| formula | symmetry | case | method | remark | result | experiment |
|---|---|---|---|---|---|---|
| cubic CePt2 | Fd-3m, no. 227 | - | hybrid DFT (HSE06) | - | lattice parameter a 7.761 Å | a = 7.73 Å (MgCu2 type (C15), X-ray diffraction) |
| rhombohedral NaInO2 | R-3m, no. 166 | geometry optimized with r2SCAN | hybrid DFT (HSE06) | - | theoretical smallest valence-to-conduction band separation at the same k-point 3.67 eV | band gap 3.9 eV (powder) |
| B2 RuAl | - | - | rVV10 | - | total magnetic moment per atom 0.00 μ_B/atom | - |
| B1 LiCl | - | geometry optimized with r2SCAN | DFT-PBEsol | on the structure from r²SCAN | ion-clamped dielectric constant 3.03 | electronic permittivity 2.78 |
| corundum-type Ti2O3 | R-3c | - | PET-OMATPES (a learned potential that was trained on r2SCAN), at its own relaxed structure and not DFT's | - | enthalpy of formation -3.15 eV atom⁻¹ | formation enthalpy -1521 kJ/mol, or -3.153 eV/atom (298 K, Kubaschewski thermochemical tables) |
| cubic ErPt3 | Pm-3m, no. 221 | - | r2SCAN+D3 | - | enthalpy of formation -1.16 eV atom⁻¹ | formation enthalpy -370 kJ/mol (give or take 0.019, by direct synthesis calorimetry) |
| trigonal Mn4Nb2O9 | P-3c1, no. 165 | - | PBE+D3 | D3 may have made this false | ion-clamped dielectric constant 7.60 | - |
| orthorhombic Bi2ZnB2O7 | Pba2, no. 32 | - | optB88-vdW | - | elastic constant C33 170 GPa; elastic constant C44 55.7 GPa; elastic constant C66 45.4 GPa | - |
| chalcopyrite AgAlSe2 | I-42d | - | PBE0 | - | enthalpy of formation -0.78 eV atom⁻¹ | - |
| tetragonal GdAg2 | I4/mmm, no. 139 | - | B3LYP | - | enthalpy of formation -0.34 eV atom⁻¹ | - |
| CdCl2 | R-3m | - | DFT (r2SCAN) | - | lattice parameter a 3.858 Å; cell parameter along the c axis 18.213 Å | a = 3.85, c = 17.46 Å (CdCl2 type) |
| YCu | Pm-3m | - | BLYP | - | lattice parameter a 3.527 Å | a = 3.476 Å (CsCl type, 298 K) |
| α-Fe | - | - | AM05 | - | G (polycrystalline average) 106 GPa; isotropic modulus of elasticity E 275 GPa; isotropic Poisson's ratio 0.297; elastic constant C11 326 GPa; elastic constant C12 174 GPa; elastic constant C13 174 GPa | shear modulus 82 GPa (α, 293 K), Young's modulus 211 GPa (electrolytic iron), Poisson's ratio 0.3 (polycrystalline average), C11 241 GPa (α, 298 K), C12 140 GPa (α, 298 K) |
| tetragonal Na3PS4 | - | - | DFT (r2SCAN) | without LO-TO splitting | highest-frequency Γ mode without LO–TO splitting 560 cm⁻¹ | highest zone-centre phonon 570 cm⁻¹ (powder, 100 K, Raman) |
| trigonal Rb3Sb2Br9 | P-3m1, no. 164 | - | rev-vdW-DF2 | - | lattice parameter a 7.767 Å; cell parameter along the c axis 9.643 Å | a = 7.939, c = 9.718 Å (diffraction) |
| buetschliite (K2Ca(CO3)2) | - | - | MS2 | - | G (polycrystalline average) 24.2 GPa; isotropic modulus of elasticity E 62.4 GPa; isotropic Poisson's ratio 0.290; elastic constant C11 124 GPa; elastic constant C12 36.8 GPa; elastic constant C13 28.8 GPa | - |